zinc-blende cadmium selenide was studied in bond-order (force field), where its V/N equals 27.6 Å3/atom. In experiments on CdSe (P63mc), the volume is 28.05 Å³/atom (diffraction). Within DFT-LDA, Rb₃Ge₃BrCl₂I₆ in Cm, no. 8 is found to have a V/N of 34.4 Å3/atom. Within DFT (PBE), Zn₃CdMg₂O₆ in P31m, no. 157 is found to have a V/N of 12.9 Å3/atom. B20 AlPt in P2₁3, no. 198 was studied in DFT (PBEsol), where its V/N equals 14.4 Å3/atom.